GeSb2Te4 [I-4m2] by DFT (PBE) → atomic volume 32.4 A^3/atom
Al2Co [Cmcm] by DFT (PBEsol) → N(E) within ~0.2 eV of EF 0.481 states/eV per atom, Voigt–Reuss–Hill shear modulus 60.56 GPa, E_VRH 159.9 GPa, directionally averaged bare plasma frequency 4.287 eV, bulk resistivity × MFP, directional mean 12.77 10⁻¹⁶ Ω m², Poisson's ratio (Voigt–Reuss–Hill average) 0.320
Fe2VTi [P4/mmm], uniaxially strained by +3.6% along [001] by MACE-MPA-0 (machine-learned potential) → atomic volume 12.5 A^3/atom
AuBr, nanosheet by PW91 → E_vac − E_CBM 3.38 eV
Ga3P2As [Imm2], uniaxially strained by +1.2% along [001] by r2SCAN meta-GGA (remark: doubtful) → conduction-band effective mass 0.19 m0
ordered InCl0.5I0.5 [Amm2] by DFT-LDA → calculated minimum direct energy gap 0.971 eV
ordered Mg0.5Cd0.5Sn0.5Ge0.5O3 [R3], biaxially strained by +1.5% in the (0001) plane by vdW-DF-cx → hole effective mass (harmonic mean over directions) 1.983 m0, E(ε) − E(0) 5.211 meV atom⁻¹, average in-plane stress (tensile positive) 4.808 GPa
TiMoAlC [P-3m1], at 4 GPa by DFT (PBEsol) → lattice parameter a 2.996 angstrom, cell length c 13.36 angstrom, ρ 5.845 g/cm³, ⟨dNN⟩ 2.248 angstrom, smallest first-neighbour distance of titanium 2.075 angstrom, longest Ti–X distance (X = first-shell neighbor) 2.075 angstrom
MoW2ZrS8 [P-6m2] by DFT-LDA (remark: doubtful: it includes the strain energy of another functional's geometry) → E_f -1.16 eV per atom
BC2N [P222_1], uniaxially strained by +2% along [001] by MACE-MPA-0+D3(BJ) (machine-learned potential) → E(ε) − E(0) 4.063 meV atom⁻¹, stress along the uniaxial loading direction (positive for tension) 11.02 GPa
ordered TiW0.5Mo0.5Si2 [Pm], +3% biaxial (001) strain at constant perpendicular cell length by WC → calculated E_gap 0.00 eV
In3PAs2 [Imm2] by DFT (PBEsol) → compression modulus 59 GPa
hcp Co [P63/mmc] by revPBE (remark: without LO-TO splitting) → ω_max(Γ) 216 1/cm
K2SeBr6 [Fm-3m], -2% uniaxial strain along [110] by DFT-LDA → atomic volume 28.3 A^3/atom; vs measured: unstrained K2SeBr6 (Fm-3m): volume = 30.91 Å³/atom (diffraction)
ordered Ge0.5Si0.5C [P-6m2], biaxially strained by +1.5% in the (0001) plane by PBE0@PBE → calculated E_gap 2.61 eV
Mg3P2 [P-3m1] by DFT-LDA → calculated minimum direct energy gap 1.711 eV; vs measured: Mg3P2 (Ia-3): band gap = 1.6 eV (approximate value)